Calculated properties

PBE predicts that monoclinic FeNiP in Pm (+2% biaxial strain in the (010) plane) has a volume of 11 Å³ per atom.

Experiment gives NiB (Cmcm) a volume of 8.02 Å³/atom (diffraction). LDA predicts that NiB in Cmcm has a volume of 8 Å³ per atom.

LAK predicts that rhombohedral Zr3TiN4 in R-3m has a volume of 12 Å³ per atom.

PET-OMAD-S (machine-learned potential) gives rhombohedral TaNbVC2 in R3m (+2.25% uniaxial strain along [0001]) a volume of 12 Å³ per atom.

PBEsol gives monoclinic K3Bi2 in C2/c a volume of 40 Å³ per atom.

Experimentally, unstrained CsCl (Fm-3m) has a volume of 43.24 Å³/atom (diffraction). PBEsol gives β-cesium chloride (+2% biaxial strain in the (001) plane) a volume of 42 Å³ per atom.

r2SCAN predicts that SnSi5 in P3m1 has a volume of 22 Å³ per atom.

PBE gives tetragonal WGeSi in I4mm a volume of 15 Å³ per atom.

PBEsol predicts that orthorhombic V4CN3 in Pmmm has a volume of 9 Å³ per atom.

SevenNet-l3i5 (machine-learned potential) gives MnInGaO4 in R3m (remark: not the ground state) a volume of 13 Å³ per atom.

EAM (force field) predicts that orthorhombic FePtNi2 in Pmmm has a volume of 12 Å³ per atom.

Measurements on unstrained K2PO3F (Pnma) find a volume of 16.29 Å³/atom (diffraction). PBEsol predicts that orthorhombic potassium monofluorophosphate in Pnma (+1.2% uniaxial strain along [100]) has a volume of 16 Å³ per atom.

PET-MAD-S 1.6 (machine-learned potential) gives rhombohedral Ba2BiTaO6 in R-3 (-2% biaxial strain in the (0001) plane) a volume of 15 Å³ per atom.

MACE-MPA-0 (machine-learned potential) gives monoclinic Pt4SiGe3 in Pm (+0.5% biaxial strain in the (010) plane) a volume of 16 Å³ per atom.

PBE gives ZrVMn in Imma a volume of 15 Å³ per atom.

PBEsol predicts that monoclinic VCuI2F in P2/m has a volume of 23 Å³ per atom.